Computed values

We ran DFT-PBEsol on NbMnBe2 (R-3m) and found that its maximum atomic magnetic moment μ_max is 1.60 μ_B, its magnetization is 0.00 T, its magnitude of the spin polarisation P at the Fermi energy is 0.00 % and its energy advantage of parallel spin alignment over the best alternative arrangement is -16 meV per magnetic atom. We ran DFT-r2SCAN on MnAu2Sn3 (P63/mmc) (remark: the magnetic order is undecided) and found that its maximum atomic magnetic moment μ_max is 3.84 μ_B, its magnetization is 0.33 T, its magnitude of the spin polarisation P at the Fermi energy is 8 % and its energy advantage of parallel spin alignment over the best alternative arrangement is 2 meV per magnetic atom. We ran r2SCAN+rVV10 on AgMn₂AlTe₄ (No. 82) and found that its maximum atomic magnetic moment μ_max is 4.34 μ_B, its magnetization is 0.00 T and its energy advantage of parallel spin alignment over the best alternative arrangement is -62 meV per magnetic atom. We ran r2SCAN+rVV10 on IrTaO₅ (No. 62) and found that its maximum atomic magnetic moment μ_max is 0.34 μ_B, its magnetization is 0.00 T, its magnitude of the spin polarisation P at the Fermi energy is 0.00 % and its energy advantage of parallel spin alignment over the best alternative arrangement is -7 meV per magnetic atom. When Mn₄Pt₂Cu₂N (No. 123) is calculated with DFT-r2SCAN, the maximum atomic magnetic moment μ_max is 3.54 μ_B, the magnetization is 0.00 T, the magnitude of the spin polarisation P at the Fermi energy is 0.00 % and the energy advantage of parallel spin alignment over the best alternative arrangement is -90 meV per magnetic atom. When Fe₅Ru₃O₁₅ (No. 182) is calculated with r2SCAN+U, the maximum atomic magnetic moment μ_max is 3.93 μ_B, the magnetization is 0.00 T and the energy advantage of parallel spin alignment over the best alternative arrangement is -54 meV per magnetic atom. We ran DFT-r2SCAN on Y8Ge (P-62m) and found that its maximum atomic magnetic moment μ_max is 0.09 μ_B, its magnetization is 0.00 T, its magnitude of the spin polarisation P at the Fermi energy is 0.00 % and its energy advantage of parallel spin alignment over the best alternative arrangement is -6.5 meV per magnetic atom. We ran r2SCAN+U on Na2FeIrO6 (P21/c) (remark: the magnetic order is undecided) and found that its maximum atomic magnetic moment μ_max is 3.79 μ_B, its magnetization is 0.00 T, its magnitude of the spin polarisation P at the Fermi energy is 0.00 % and its energy advantage of parallel spin alignment over the best alternative arrangement is 0.0 meV per magnetic atom. We ran r2SCAN+rVV10 on ZnNi₃S₄ (No. 31) and found that its maximum atomic magnetic moment μ_max is 1.28 μ_B and its magnetization is 0.00 T. When GaMo3O6 (R-3) is calculated with DFT-r2SCAN, the maximum atomic magnetic moment μ_max is 0.47 μ_B, the magnetization is 0.00 T and the energy advantage of parallel spin alignment over the best alternative arrangement is -30 meV per magnetic atom. When GeV₂S₅ (No. 2) is calculated with r2SCAN+rVV10, the maximum atomic magnetic moment μ_max is 1.66 μ_B, the magnetization is 0.00 T and the energy advantage of parallel spin alignment over the best alternative arrangement is -18 meV per magnetic atom. We ran DFT-r2SCAN on NaV3O6 (P21/c) and found that its maximum atomic magnetic moment μ_max is 1.19 μ_B, its magnetization is 0.45 T and its energy advantage of parallel spin alignment over the best alternative arrangement is 14 meV per magnetic atom. When Y₂Mn₃Ni (No. 194) is calculated with DFT-r2SCAN, the maximum atomic magnetic moment μ_max is 3.74 μ_B, the magnetization is 0.32 T, the magnitude of the spin polarisation P at the Fermi energy is 23 % and the energy advantage of parallel spin alignment over the best alternative arrangement is -86 meV per magnetic atom. We ran DFT-r2SCAN on Mn₃Ga (No. 221) (remark: the magnetic order is undecided) and found that its maximum atomic magnetic moment μ_max is 3.63 μ_B, its magnetization is 0.00 T, its magnitude of the spin polarisation P at the Fermi energy is 0.00 % and its energy advantage of parallel spin alignment over the best alternative arrangement is -69 meV per magnetic atom. Measurements on Mn3Ga (D0_22, I4/mmm) find a saturation magnetisation of 0.23 T (298 K). Measurements on Mn3Ga (I4/mmm) find an ordered moment of 3 μB (powder, for Mn, neutron diffraction). We ran DFT-r2SCAN on SrCr₃Si (No. 11) and found that its maximum atomic magnetic moment μ_max is 2.92 μ_B, its magnetization is 0.01 T and its magnitude of the spin polarisation P at the Fermi energy is 36 %. We ran r2SCAN+rVV10 on SrCoMoN₃ (No. 9) and found that its maximum atomic magnetic moment μ_max is 1.63 μ_B, its magnetization is 0.00 T and its energy advantage of parallel spin alignment over the best alternative arrangement is -60 meV per magnetic atom. When mackinawite (FeS) (P4/nmm) is calculated with DFT-r2SCAN, the maximum atomic magnetic moment μ_max is 2.95 μ_B, the magnetization is 0.00 T and the energy advantage of parallel spin alignment over the best alternative arrangement is -359 meV per magnetic atom. Measurements on FeS (hexagonal) find an ordered moment of 4 μB (for Fe, neutron diffraction). We ran DFT-r2SCAN on ZrMnAu₂ (No. 129) and found that its maximum atomic magnetic moment μ_max is 4.07 μ_B, its magnetization is 0.00 T, its magnitude of the spin polarisation P at the Fermi energy is 0.00 % and its energy advantage of parallel spin alignment over the best alternative arrangement is -280 meV per magnetic atom. We ran DFT-r2SCAN on Ac₂Fe₂GeSi₃ (No. 38) and found that its maximum atomic magnetic moment μ_max is 2.35 μ_B, its magnetization is 0.00 T, its magnitude of the spin polarisation P at the Fermi energy is 0.00 % and its energy advantage of parallel spin alignment over the best alternative arrangement is -26.3 meV per magnetic atom. When SnVO₂ (No. 63) is calculated with r2SCAN+U+rVV10, the maximum atomic magnetic moment μ_max is 1.54 μ_B, the magnetization is 0.00 T, the magnitude of the spin polarisation P at the Fermi energy is 0.00 % and the energy advantage of parallel spin alignment over the best alternative arrangement is -8 meV per magnetic atom. We ran DFT-r2SCAN on V4Fe3Si (Fmm2) and found that its maximum atomic magnetic moment μ_max is 1.37 μ_B, its magnetization is 0.06 T and its magnitude of the spin polarisation P at the Fermi energy is 15 %. We ran DFT-r2SCAN on Cr₃Mn₃In₂ (No. 123) and found that its maximum atomic magnetic moment μ_max is 3.85 μ_B, its magnetization is 0.72 T and its magnitude of the spin polarisation P at the Fermi energy is 9 %. When TiVO₃ (No. 161) is calculated with r2SCAN+U, the maximum atomic magnetic moment μ_max is 1.96 μ_B, the magnetization is 0.00 T and the energy advantage of parallel spin alignment over the best alternative arrangement is -58 meV per magnetic atom. When MnFeHfN₃ (No. 8) is calculated with DFT-r2SCAN, the maximum atomic magnetic moment μ_max is 3.62 μ_B and the magnetization is 0.00 T. We ran DFT-r2SCAN on Au2RuMoO6 (P-1) and found that its maximum atomic magnetic moment μ_max is 1.10 μ_B, its magnetization is 0.00 T and its magnitude of the spin polarisation P at the Fermi energy is 0.00 %. We ran r2SCAN+rVV10 on VF₂ (No. 164) and found that its maximum atomic magnetic moment μ_max is 2.25 μ_B, its magnetization is 0.00 T and its energy advantage of parallel spin alignment over the best alternative arrangement is -16.2 meV per magnetic atom. We ran DFT-r2SCAN on Mn₂NiAl₃ (No. 164) and found that its maximum atomic magnetic moment μ_max is 3.15 μ_B, its magnetization is 0.96 T, its magnitude of the spin polarisation P at the Fermi energy is 28 % and its energy advantage of parallel spin alignment over the best alternative arrangement is 31 meV per magnetic atom. We ran DFT-r2SCAN on CeMnSe₃ (No. 62) (remark: the magnetic order is undecided) and found that its maximum atomic magnetic moment μ_max is 4.02 μ_B, its magnetization is 0.49 T and its magnitude of the spin polarisation P at the Fermi energy is 100 %. We ran r2SCAN+U on Cu8Cr4Ge7O24 (P-3m1) and found that its maximum atomic magnetic moment μ_max is 2.38 μ_B, its magnetization is 0.00 T and its energy advantage of parallel spin alignment over the best alternative arrangement is -50 meV per magnetic atom. We ran r2SCAN+rVV10 on MgCr2ZrTe5 (Cm) (remark: the magnetic order is undecided) and found that its maximum atomic magnetic moment μ_max is 3.81 μ_B, its magnetization is 0.37 T, its magnitude of the spin polarisation P at the Fermi energy is 53 % and its energy advantage of parallel spin alignment over the best alternative arrangement is 0.0 meV per magnetic atom. When KSr₇Ti₅V₃N₁₆ (No. 99) is calculated with DFT-r2SCAN, the maximum atomic magnetic moment μ_max is 0.55 μ_B, the magnetization is 0.01 T, the magnitude of the spin polarisation P at the Fermi energy is 24 % and the energy advantage of parallel spin alignment over the best alternative arrangement is -55 meV per magnetic atom. When Fe₄CoB₃ (No. 140) is calculated with DFT-r2SCAN, the maximum atomic magnetic moment μ_max is 2.46 μ_B, the magnetization is 1.79 T, the magnitude of the spin polarisation P at the Fermi energy is 43 % and the energy advantage of parallel spin alignment over the best alternative arrangement is 41 meV per magnetic atom.